Simulation summary

niobium by WC → N(E) within ~0.2 eV of EF 1.475 states/eV per atom, average Fermi velocity 5.751 10⁵ m/s
monoclinic GeSiTiZr (space group Pm, monoclinic) by GGA-PBEsol → N(E) within ~0.2 eV of EF 0.282 states/eV per atom
trigonal C3GeSi4 (space group P3m1, trigonal) by r²SCAN+rVV10+SOC → N(E) within ~0.2 eV of EF 0.189 states/eV per atom
MoReSe4, sheet by GGA-PBEsol → N(E) within ~0.2 eV of EF 0.425 states/eV per atom
orthorhombic CdFeO4Pb2 (space group Pmmm, orthorhombic) by GGA-PBEsol → N(E) within ~0.2 eV of EF 0.293 states/eV per atom, spin polarization around the Fermi energy -66.24 %, largest on-site spin moment 2.835 μB
Co (space group Fm-3m) by vdW-DF2 → N(E) within ~0.2 eV of EF 1.245 states/eV per atom, average Fermi velocity 3.582 10⁵ m/s, spin polarization around the Fermi energy -75.94 %, Voigt–Reuss–Hill shear modulus 78.29 GPa, Young's modulus (Voigt–Reuss–Hill average) 204.8 GPa, elastic constant C11 237.8 GPa; vs experiment: Young's modulus 199.7 GPa (β (fcc), 298 K), C11 225 GPa (298 K); Co (P63/mmc): shear modulus 75 GPa
hexagonal MoNbS4 (space group P-6m2, hexagonal), +1.5% uniaxial strain along [11-20] by rev-vdW-DF2 → N(E) within ~0.2 eV of EF 0.448 states/eV per atom, strain energy 2.281 meV atom⁻¹, uniaxial normal stress (compression negative) 2.502 GPa
orthorhombic AlIn3N2Sb2 (space group Cmm2, orthorhombic), at 1 GPa by revTPSS → N(E) within ~0.2 eV of EF 0.263 states/eV per atom
cubic PdPtSi (space group F-43m, cubic) by GGA-PBE (remark: doubtful) → N(E) within ~0.2 eV of EF 1.172 states/eV per atom, average Fermi velocity 3.419 10⁵ m/s
monoclinic As2Br2MnV (space group Pm, monoclinic) by DFT-LDA (remark: doubtful) → N(E) within ~0.2 eV of EF 0.620 states/eV per atom, spin polarization around the Fermi energy -11.32 %
rhombohedral Ga2Li3 (space group R-3m, rhombohedral) by PW91 → N(E) within ~0.2 eV of EF 0.183 states/eV per atom
trigonal MoN2W (space group P3m1, trigonal), -2% biaxial strain in the (10-10) plane by revPBE → N(E) within ~0.2 eV of EF 0.699 states/eV per atom, mean in-plane normal stress in the tension-positive convention -6.516 GPa
CaF2-type nickel disilicide by rSCAN → N(E) within ~0.2 eV of EF 0.271 states/eV per atom, average Fermi velocity 7.239 10⁵ m/s
orthorhombic AuPdSn8 (space group C222, orthorhombic), +0.8% uniaxial strain along [010] by GGA-PBE → N(E) within ~0.2 eV of EF 0.382 states/eV per atom
WReS4 (space group P-6m2) by rev-vdW-DF2 → N(E) within ~0.2 eV of EF 0.540 states/eV per atom, spin polarization around the Fermi energy 14.71 %, largest on-site spin moment 0.407 μB
ZnIn (space group P-6m2) by DFT-LDA → N(E) within ~0.2 eV of EF 0.379 states/eV per atom, average Fermi velocity 13.40 10⁵ m/s
rhombohedral N2NbRu (space group R-3m, rhombohedral) by r2SCAN meta-GGA → N(E) within ~0.2 eV of EF 0.391 states/eV per atom, average Fermi velocity 5.916 10⁵ m/s
cubic AlPt (space group Pm-3m, cubic), on the lattice of NiAl by GGA-PBE → N(E) within ~0.2 eV of EF 0.301 states/eV per atom, average Fermi velocity 10.36 10⁵ m/s
NbWSi2 (space group Pmmm), at 3 GPa by GGA-PBEsol → N(E) within ~0.2 eV of EF 0.558 states/eV per atom, average Fermi velocity 6.456 10⁵ m/s
TaNbN2 (space group P-6m2) by GGA-PBE → N(E) within ~0.2 eV of EF 0.072 states/eV per atom, Voigt–Reuss–Hill shear modulus 232.8 GPa, Young's modulus (Voigt–Reuss–Hill average) 566.1 GPa, elastic constant C11 610.6 GPa, elastic constant C12 203.6 GPa, elastic constant C13 142.2 GPa
tetragonal Ca2O6PbSn (space group P4/mmm, tetragonal) by GGA-PBE → N(E) within ~0.2 eV of EF 0.044 states/eV per atom
trigonal GaGe2SbTe5 (space group P3m1, trigonal), -4.5% biaxial strain in the (0001) plane, other dimensions held by DFT-LDA (remark: doubtful) → N(E) within ~0.2 eV of EF 0.344 states/eV per atom
TiSi (space group Cmmm), -4.5% biaxial strain in the (001) plane, other dimensions held by GGA-PBEsol → N(E) within ~0.2 eV of EF 0.470 states/eV per atom, strain energy 61.91 meV atom⁻¹, mean in-plane normal stress in the tension-positive convention -17.06 GPa
Li3ZnSn (space group R3m) by r2SCAN meta-GGA → N(E) within ~0.2 eV of EF 0.206 states/eV per atom
SnTaTe4, nanosheet by GGA-PBEsol (remark: doubtful) → N(E) within ~0.2 eV of EF 0.395 states/eV per atom
B2 nickel monoaluminide (space group Pm-3m, cubic) by r2SCAN meta-GGA → N(E) within ~0.2 eV of EF 0.396 states/eV per atom, average Fermi velocity 7.630 10⁵ m/s, temperature of fusion (T_fus) 2070 K; vs experiment: melting point 1955 K (differential thermal analysis)
CsCl-type MgPd (space group Pm-3m, cubic), +1% uniaxial strain along [001] by LAK → N(E) within ~0.2 eV of EF 0.422 states/eV per atom, strain energy -0.133 meV atom⁻¹, uniaxial normal stress (compression negative) -0.620 GPa
rhombohedral AlP2Sc (space group R-3m, rhombohedral), on the lattice of ScAlAs2 by GGA-PBE → N(E) within ~0.2 eV of EF 0.133 states/eV per atom
tetragonal H2SeSi (space group P4/mmm, tetragonal) by WC → N(E) within ~0.2 eV of EF 0.340 states/eV per atom, average Fermi velocity 6.533 10⁵ m/s
tetragonal Ba2CoHgO4 (space group P4/mmm, tetragonal), +1.5% uniaxial strain along [100] by GGA-PBEsol → N(E) within ~0.2 eV of EF 0.361 states/eV per atom, spin polarization around the Fermi energy -53.71 %, largest on-site spin moment 1.629 μB, strain energy 1.137 meV atom⁻¹, uniaxial normal stress (compression negative) 1.513 GPa
Ge2In2STe4 (space group Cm), at 8 GPa by r²SCAN+rVV10 → N(E) within ~0.2 eV of EF 0.266 states/eV per atom
tetragonal Co6NbW (space group P4/mmm, tetragonal), +1.2% biaxial strain in the (001) plane by DFT-LDA → N(E) within ~0.2 eV of EF 1.014 states/eV per atom